First-principles data

## PtNiGeSi (P4mm)
DFT-r2SCAN results
lattice constant a: 3.389 Å
c: 4.841 Å
ρ: 10.59 g/cm^3
mean nearest-neighbour (NN) spacing: 2.348 Å

## In2AlN3 (P3m1)
DFT-r2SCAN results
lattice constant a: 3.390 Å
c: 16.69 Å
ρ: 5.970 g/cm^3
mean nearest-neighbour (NN) spacing: 2.017 Å

## huanzalaite (MgWO4)
DFT-HSE06 results
lattice constant a: 4.690 Å
b: 5.683 Å
c: 4.928 Å
ρ: 6.882 g/cm^3
mean nearest-neighbour (NN) spacing: 1.872 Å
interaxial angle β in the conventional cell: 90.69 deg
measured: a = 4.688 Å (single crystal, 293 K, single-crystal X-ray diffraction, on the paper's own axes), density = 6.89 g/cm³

## PbCd2SnSe4 (Pmmm)
DFT-r2SCAN results
lattice constant a: 4.161 Å
b: 5.887 Å
c: 8.372 Å
ρ: 7.017 g/cm^3
mean nearest-neighbour (NN) spacing: 2.929 Å

## Ag6InSn (P-6m2)
DFT-r2SCAN results
lattice constant a: 5.973 Å
c: 4.818 Å
ρ: 9.825 g/cm^3
mean nearest-neighbour (NN) spacing: 2.945 Å

## Ni7Sn (P-6m2), (0001) in-plane biaxial strain of -3.6%
DFT-r2SCAN results
lattice constant a: 4.910 Å
c: 4.259 Å
ρ: 9.891 g/cm^3
mean nearest-neighbour (NN) spacing: 2.413 Å
min. Sn–1NN distance: 2.455 Å
maximum first-shell bond length around tin: 2.590 Å

## Lu3ScSb4 (Pm-3m), +3% axial strain in the [111] direction
DFT-r2SCAN results
lattice constant a: 6.054 Å
ρ: 7.919 g/cm^3
mean nearest-neighbour (NN) spacing: 3.027 Å
min. Sc–1NN distance: 3.027 Å
maximum first-shell bond length around scandium: 3.027 Å
avg. transverse strain εT: -0.985 %

## PtPdSe3S (Cm)
r2SCAN+D3(BJ) results
lattice constant a: 11.50 Å
b: 3.635 Å
c: 6.307 Å
ρ: 7.307 g/cm^3
mean nearest-neighbour (NN) spacing: 2.452 Å

## BaAgNiAl5 (C2/m), +1.5% uniaxial strain along [010]
DFT-r2SCAN results
lattice constant a: 8.333 Å
b: 10.37 Å
c: 8.341 Å
ρ: 4.639 g/cm^3
mean nearest-neighbour (NN) spacing: 2.570 Å
min. Ni–1NN distance: 2.318 Å

## CIN (R3m), under 2 GPa
HSE06+D3 results
lattice constant a: 6.408 Å
c: 5.780 Å
ρ: 3.707 g/cm^3
mean nearest-neighbour (NN) spacing: 1.437 Å
min. I–1NN distance: 1.998 Å
maximum first-shell bond length around iodine: 1.998 Å
measured: CIN (hexagonal, R3m) at ambient pressure: a = 6.87, c = 6.02 Å

## W2Mo2CrN5 (P3m1), -1.5% axial strain in the [0001] direction
DFT-r2SCAN results
lattice constant a: 2.854 Å
c: 13.82 Å
ρ: 11.61 g/cm^3
mean nearest-neighbour (NN) spacing: 2.131 Å
min. N–1NN distance: 2.062 Å
maximum first-shell bond length around nitrogen: 2.210 Å

## Ag4Al3GaTe8 (Cm), -3% axial strain in the [001] direction
DFT-r2SCAN results
lattice constant a: 12.80 Å
b: 8.878 Å
c: 8.638 Å
ρ: 5.421 g/cm^3
mean nearest-neighbour (NN) spacing: 2.608 Å
min. Ag–1NN distance: 2.725 Å